First-principles data

Task: estimate the r²SCAN result for Al2WCN2 [R3m].
Answer: volume 10.6 Å3/atom

Task: estimate the r²SCAN result for aluminum(III) oxide [#12].
Answer: volume 10.1 Å3/atom
In experiments on it, the volume is 9.37 Å³/atom (diffraction).

Task: estimate the HSE result for SnMgScLi2Sb [#156].
Answer: volume 20.0 Å3/atom

Q: What does r²SCAN give for the copper manganese sulfide Cu2MnS2 [#5]?
A: The volume is 17.2 Å3/atom.